First-principles data

InAsO4 [Cmcm] by HSE06 → atomic volume 13.2 Å³/atom
LaNiAl6 [P4/mmm] by r2SCAN → atomic volume 18.6 Å³/atom
Mg2ZnP2 [P3m1] by r²SCAN+rVV10 → atomic volume 18.1 Å³/atom
ThTa2O7 [C2/m] by HSE06 → atomic volume 12.4 Å³/atom
LuBeGe [P-6m2] by r²SCAN+rVV10 → atomic volume 16.6 Å³/atom
LiCoMnO4 [P4_122] by r2SCAN → atomic volume 9.2 Å³/atom
Sc2TlP [R-3m] by r²SCAN+rVV10 → atomic volume 21.7 Å³/atom
Ta5Ga2C3 [R-3m] by r2SCAN → atomic volume 13.5 Å³/atom
CdP2 [Pna2_1] by HSE06 → atomic volume 23.5 Å³/atom [observed: volume 23.07 Å³/atom (diffraction)]
Ir2HfSi [Cmcm] by r2SCAN → atomic volume 15.3 Å³/atom
YPdAl [Pnma] by r2SCAN → atomic volume 19.8 Å³/atom
AlSiTe3 [P-31m] by r²SCAN+D4 → atomic volume 29.4 Å³/atom
Na2GeS3 [P2_1/c] by r²SCAN+rVV10 → atomic volume 22.8 Å³/atom
Sc4MgIn3 [Pmma] by r2SCAN → atomic volume 22.4 Å³/atom
InSbTe3 [R3m] by r²SCAN+rVV10 → atomic volume 32.1 Å³/atom
Pd4Ag3 [R-3m] by r2SCAN → atomic volume 15.8 Å³/atom
Zn2GaO2N [Cmc2_1] by r2SCAN → atomic volume 11.8 Å³/atom
ScTaC [Pmmn] by r2SCAN → atomic volume 15.5 Å³/atom
HoCuAs2 [P4/nmm] by r2SCAN → atomic volume 18.4 Å³/atom [observed: volume 18.34 Å³/atom (diffraction)]
Bi3Sb [R3m] by r²SCAN+rVV10 → atomic volume 34.3 Å³/atom
NaCa2LaF8 [I4/mmm] by r2SCAN → atomic volume 14.1 Å³/atom
KInSe2 [I-42d] by r²SCAN+rVV10 → atomic volume 31.5 Å³/atom [observed: KInSe2 (C2/c): volume 31.17 Å³/atom (diffraction)]
cubic spinel ZnIn2O4 by r²SCAN+rVV10 → atomic volume 12.6 Å³/atom
ScPtAl [P-62m] by r2SCAN → atomic volume 17.5 Å³/atom
Mn3OF5 [Cmmm] by r2SCAN → atomic volume 12.3 Å³/atom
Y2Se5 [Cmcm] by r²SCAN+rVV10 → atomic volume 22.9 Å³/atom
K3HoSi2O7 [P6_3/mcm] by PBE0 → atomic volume 15.4 Å³/atom [observed: volume 15.40 Å³/atom (diffraction)]
ZrSn2 [Fddd] by r2SCAN → atomic volume 22.8 Å³/atom
HoPtAs [P6_3/mmc] by rev-vdW-DF2 → atomic volume 19.7 Å³/atom
Y3CuGeSe7 [P6_3] by r²SCAN+rVV10 → atomic volume 23.1 Å³/atom
MoIn4 [Im-3m] by r²SCAN+rVV10 → atomic volume 25.4 Å³/atom
α-Sr2Cu(BO3)2 by r²SCAN+U → atomic volume 12.3 Å³/atom [observed: volume 12.26 Å³/atom (diffraction)]